Compound; Space group; System; lab value; Theory; Remark; Result
SrCaSnPbTe4; P2/m; +1% uniaxial deformation along [010]; -; hybrid DFT (HSE06); -; computed bandgap energy 1.73 eV
CoNi4Ag3; P4mm; +1.5% biaxial strain in the (100) plane; -; MACE-MPA-0 (machine-learned potential); -; V/N 13.8 Å^3/atom
Cu2Ni3Sn2; Cm; under +3% shear between [100] and [010]; -; DFT (r2SCAN); -; computed bandgap energy 0.00 eV
SnTa3Se6Te2; P3m1; P = 4.5 GPa; -; rev-vdW-DF2; -; V/N 21.9 Å^3/atom
Zn4AtI7; Cm; -; -; SCAN+rVV10; doubtful: it includes the strain energy of another functional's geometry; ΔHf -0.72 eV atom⁻¹
C7H4I2Se; P21/m; -; -; rVV10; -; electron effective mass 1.52 m_e
K2CN2; C2/m; -; -; LAK; -; V/N 17.8 Å^3/atom
ZrB12; Fm-3m; +1.2% (111) biaxial strain; unstrained ZrB12 (Fm-3m): band gap 0 eV (a metal, no gap); OFR2; -; computed bandgap energy 0.00 eV
Sr2Cu2BiSb; P-4m2; -; -; DFT (PBEsol); -; incompressibility 50 GPa
TaCu4Al5; P4/mmm; -; -; DFT (r2SCAN); -; V/N 13.6 Å^3/atom
Pb4SSe2Te; C2/m; +0.75% (001) biaxial strain; -; rev-vdW-DF2; doubtful; electron effective mass 0.12 m_e
BaSr2ZnTe4; P2/m; -; -; MACE-MPA-0 (machine-learned potential); -; lowest optical phonon frequency at Γ (imaginary shown as negative) -52.08 cm⁻¹